Simulation summary

Task: estimate the r²SCAN result for CdPb2S2Se (Cm).
Answer: formation energy from the elements -0.68 eV per atom

Q: What does BLYP give for LaMg6Sc (P4/mmm)?
A: The average DOS within approximately ±0.2 eV of the Fermi level is 0.602 states/eV per atom.

Q: What does WC give for wurtzite-stannite Cu2MgS4Si (+1.5% biaxial strain in the (001) plane)?
A: The calculated E_g (direct) is 1.600 eV.
When unstrained Cu2MgS4Si (Pmn21) is measured, the band gap is 3.2 eV (powder, UV/Vis/NIR diffuse reflectance).

Q: What does r²SCAN give for AlIn2BNP3 (Cm)?
A: The theoretical density is 4.329 g/cm³, the nearest-neighbor distance averaged over all atoms is 2.038 Å, the a is 11.93 Å, the b lattice parameter is 3.698 Å, the unit-cell parameter c is 6.569 Å and the conventional unit-cell parameter β is 97.80 °.

Q: What does r²SCAN give for ZrPtSn (F-43m)?
A: The calculated E_g (direct) is 1.894 eV.

Task: estimate the r²SCAN result for AgHfZr (P4/nmm).
Answer: formation energy from the elements -0.03 eV per atom

Q: What does LDA (VWN) give for Hf2PdAl3 (R-3m) (on the lattice of Hf2NiAl3)?
A: The calculated E_gap is 0.00 eV.

Task: estimate the HSE06 result for BiCuPb (F-43m) (at 3 GPa).
Answer: mean atomic volume 24.7 Å³ per atom

Task: estimate the PBEsol+DMFT result for InLiRh2 (Fm-3m).
Answer: largest local d moment surviving at long times in the paramagnet 0.090 Bohr magnetons, largest instantaneous d-shell magnetic moment 1.139 Bohr magnetons and quasiparticle mass enhancement 1.193

Task: estimate the mBEEF result for Cd3Nb (Pm-3m) (on the lattice of NbIr3).
Answer: average DOS within approximately ±0.2 eV of the Fermi level 0.277 states/eV per atom and mean magnitude of the group velocity on the Fermi surface 6.396 10⁵ m/s

Q: What does rMS-RPBEl give for BIr (P63/mmc)?
A: The mean atomic volume is 10.4 Å³ per atom.

Task: estimate the SevenNet-l3i5 (machine-learned potential) result for Cu2MgSe3SiTe (Cm).
Answer: lowest q = 0 optical phonon frequency ν_opt (minus sign if imaginary) 50.64 1/cm

Task: estimate the PET-MAD-S 1.6 (machine-learned potential) result for GaAl2As2Sb (P3m1).
Answer: compression modulus 60 GPa

Task: estimate the PBEsol result for AlSb6Y5 (R3).
Answer: mean atomic volume 34.4 Å³ per atom

Q: What does r2SCAN+D3(BJ)-ATM give for Al4V3 (Immm)?
A: The average DOS within approximately ±0.2 eV of the Fermi level is 0.730 states/eV per atom.

Task: estimate the PBEsol result for Cu2GeMnSe3Te (Cm).
Answer: calculated E_gap 0.00 eV

Task: estimate the r2SCAN+rVV10 result for PdPtSe4 (P21/c) (+4.5% biaxial strain in the (001) plane, other dimensions held) (remark: doubtful: the gap is so narrow that the bands may be crossed or inverted).
Answer: calculated E_g (direct) 0.833 eV

Q: What does PBEsol give for Ge2S3SeSn2 (Cm) (-2% biaxial strain in the (001) plane)?
A: The lowest q = 0 optical phonon frequency ν_opt (minus sign if imaginary) is 31.05 1/cm.

Q: What does r²SCAN give for AgAl4Cu2Ir (P3m1)?
A: The mean atomic volume is 15.0 Å³ per atom.

Task: estimate the SevenNet-l3i5 (machine-learned potential) result for AlBiO4 (Cmmm).
Answer: mean atomic volume 11.7 Å³ per atom

Q: What does PET-OMat-S (machine-learned potential) give for Ca2PtPd (Fm-3m) (remark: without LO-TO splitting)?
A: The highest phonon wavenumber at q = 0 (without LO–TO splitting) is 213 1/cm.

Q: What does r²SCAN give for Li3S4Sb (P-43m)?
A: The mean atomic volume is 21.7 Å³ per atom.

Task: estimate the r²SCAN result for C2O2Rb (C2/m) (on the lattice of CsC2O2) (remark: without LO-TO splitting).
Answer: highest phonon wavenumber at q = 0 (without LO–TO splitting) 1776 1/cm

Q: What does PBEsol give for Bi2In2Pb (C2/m) (remark: doubtful)?
A: The formation energy from the elements is 0.01 eV per atom.